DFT results

When Sc<sub>2</sub>InAlC (space group No. 123) is calculated with LDA, the average volume per atom is 16.1 A^3/atom.
When Ti3PbB (space group Pm-3m) is calculated with LDA, the average volume per atom is 15.4 A^3/atom.
When InGa<sub>3</sub>P<sub>2</sub>As<sub>2</sub> (space group No. 156) is calculated with HSE, the average volume per atom is 23.0 A^3/atom.
We ran GGA-PBEsol on MgCdGe<sub>2</sub>BiAs<sub>3</sub> (space group No. 1) and found that its average volume per atom is 26.7 A^3/atom.
We ran r²SCAN on MgP<sub>3</sub> (space group No. 166) and found that its average volume per atom is 19.7 A^3/atom.
When Ba<sub>2</sub>RuRhGe<sub>2</sub> (space group No. 115) (+0.5% uniaxial deformation along [100]) is calculated with SCAN+rVV10, the average volume per atom is 25.8 A^3/atom.
We ran PET-MAD-S 1.6 (machine-learned potential) on ScGa4N5 (space group I4/m) and found that its average volume per atom is 9.7 A^3/atom.
We ran HSEsol on Ti<sub>2</sub>Pt<sub>2</sub>NiCuAl<sub>2</sub> (space group No. 115) (-1% uniaxial deformation along [001]) and found that its average volume per atom is 13.7 A^3/atom.
When beryllium oxide (space group No. 87) (under biaxial strain of +4.5% in the (001) plane) is calculated with PET-MAD-S 1.6+D3(BJ) (machine-learned potential), the average volume per atom is 8.4 A^3/atom. Measurements on unstrained BeO (P63mc) find a volume of 6.90 Å³/atom (diffraction).
We ran GGA-PBEsol on Ca3SeC3 (space group P-6m2) and found that its average volume per atom is 18.5 A^3/atom.
When Y<sub>2</sub>Fe<sub>2</sub>CSi<sub>2</sub> (space group No. 12) is calculated with PET-OMat-S (machine-learned potential), the average volume per atom is 15.4 A^3/atom.
When PdIn (space group R-3m) is calculated with HSE, the average volume per atom is 17.5 A^3/atom.
We ran r2SCAN+D3(BJ)-ATM on ordered Sr<sub>0.5</sub>Ba<sub>0.5</sub>O<sub>2</sub> (space group No. 12) and found that its average volume per atom is 15.1 A^3/atom.
When BaSiN<sub>2</sub> (space group No. 64) is calculated with MACE-MPA-0 (machine-learned potential), the average volume per atom is 15.7 A^3/atom. Experimentally, it has a volume of 15.09 Å³/atom (150 K, diffraction).
We ran PET-MAD-S 1.6 (machine-learned potential) on SrCa<sub>2</sub>SSe<sub>2</sub> (space group No. 71) (under biaxial strain of -3.6% in the (001) plane) and found that its average volume per atom is 25.4 A^3/atom.
We ran GGA-PBEsol on BaAl2O4 (space group P6322) and found that its average volume per atom is 14.8 A^3/atom. Experimentally, it has a volume of 14.82 Å³/atom (diffraction).